According to PET-OMat-S (machine-learned potential), ScRh3 [Pm-3m] (remark: without LO-TO splitting) has a highest Γ-point phonon frequency of 239 cm⁻¹. According to HSE06, L10 FePt [P4/mmm, no. 123] (+3% axial strain along [100] at fixed cross-section) (remark: without LO-TO splitting) has a highest Γ-point phonon frequency of 219 cm⁻¹. According to PET-OMAD-S (machine-learned potential), CuRh₃ [I4/mmm, no. 139] (remark: without LO-TO splitting) has a highest Γ-point phonon frequency of 252 cm⁻¹. At the r2SCAN level, Zn₅S₄Se [I4̄, no. 82] (remark: without LO-TO splitting) shows a highest Γ-point phonon frequency of 333 cm⁻¹. According to PET-MAD-S 1.6 (machine-learned potential), ε-Ag₃Sn [Pmmn, no. 59] (uniaxial strain ε = -1.5% along [010]) (remark: without LO-TO splitting) has a highest Γ-point phonon frequency of 149 cm⁻¹. At the LDA level, NiAgIn₄ [P4/mmm, no. 123] (remark: without LO-TO splitting) shows a highest Γ-point phonon frequency of 200 cm⁻¹. At the r2SCAN level, Ga₃AlNAs₃ [Cm, no. 8] (remark: without LO-TO splitting) shows a highest Γ-point phonon frequency of 616 cm⁻¹. According to GFN1-xTB (tight binding), delta′-Ti₂N (remark: without LO-TO splitting) has a highest Γ-point phonon frequency of 326 cm⁻¹. At the PBEsol level, BeSnSb₂ [I4̄2d, no. 122] (remark: without LO-TO splitting) shows a highest Γ-point phonon frequency of 495 cm⁻¹. According to PBEsol, SiO₂ [P6₃22, no. 182] (uniaxial strain ε = +1.6% along [0001]) (remark: without LO-TO splitting) has a highest Γ-point phonon frequency of 1206 cm⁻¹. Measurements on unstrained SiO2 (P42/mnm) find a highest zone-centre phonon of 966.2 cm⁻¹ (Raman). According to vdW-DF2, Ti₂NbTe₂ [I4/mmm, no. 139] (at the lattice parameters of Hf₂NbTe₂) (remark: without LO-TO splitting) has a highest Γ-point phonon frequency of 220 cm⁻¹. At the PET-MAD-S 1.6 (machine-learned potential) level, SrAu₂ZnSn [I4̄m2, no. 119] (remark: without LO-TO splitting) shows a highest Γ-point phonon frequency of 154 cm⁻¹. According to PBEsol, BaTlO₆I [P312, no. 149] (remark: without LO-TO splitting) has a highest Γ-point phonon frequency of 666 cm⁻¹. According to PBEsol, CaRuO₄ [I4₁/a, no. 88] ((001)-plane biaxial strain: +1%, cell clamped out of plane) (remark: without LO-TO splitting) has a highest Γ-point phonon frequency of 814 cm⁻¹. According to HSE03, Sc₄PSe₃ [Pm3̄m, no. 221] (remark: without LO-TO splitting) has a highest Γ-point phonon frequency of 293 cm⁻¹. At the vdW-DF2 level, RbMg4Sb3 [P4/mmm] (remark: without LO-TO splitting) shows a highest Γ-point phonon frequency of 259 cm⁻¹. At the PBEsol level, Mg2Hg3Zn3S8 [P3m1] (remark: without LO-TO splitting) shows a highest Γ-point phonon frequency of 389 cm⁻¹. According to r2SCAN, GeS₂ [I4̄2d, no. 122] (biaxially strained by +2.4% in the (110) plane) (remark: without LO-TO splitting) has a highest Γ-point phonon frequency of 397 cm⁻¹. At the SevenNet-l3i5 (machine-learned potential) level, CdZn₄Se₂Te₃ [R3m, no. 160] (remark: without LO-TO splitting) shows a highest Γ-point phonon frequency of 198 cm⁻¹. At the r2SCAN level, cubic double perovskite Ba₂ZnWO₆ (biaxially strained by +2.4% in the (110) plane) (remark: without LO-TO splitting) shows a highest Γ-point phonon frequency of 790 cm⁻¹. Experimentally, unstrained Ba2ZnWO6 (Fm-3m) has a highest zone-centre phonon of 822 cm⁻¹ (powder, Raman). According to PBEsol, chalcopyrite CuAlS₂ ((110)-plane biaxial strain: +3%, cell clamped out of plane) (remark: without LO-TO splitting) has a highest Γ-point phonon frequency of 404 cm⁻¹. Measurements on unstrained CuAlS2 (I-42d) find a highest zone-centre phonon of 446 cm⁻¹ (single crystal, 300 K, Raman scattering). At the LDA level, wurtzite BeO [P6₃mc, no. 186] (biaxially strained by +1% in the (101̄0) plane) (remark: without LO-TO splitting) shows a highest Γ-point phonon frequency of 884 cm⁻¹. In experiments on unstrained BeO (bromellite, P63mc), the highest zone-centre phonon is 1097 cm⁻¹ (Raman). At the PBEsol level, Sr₄SbPBr₂ [I4̄m2, no. 119] (remark: without LO-TO splitting) shows a highest Γ-point phonon frequency of 250 cm⁻¹. According to PBEsol, Ti₈PbGe₃ [Imm2, no. 44] (at p = 5 GPa) (remark: without LO-TO splitting) has a highest Γ-point phonon frequency of 330 cm⁻¹.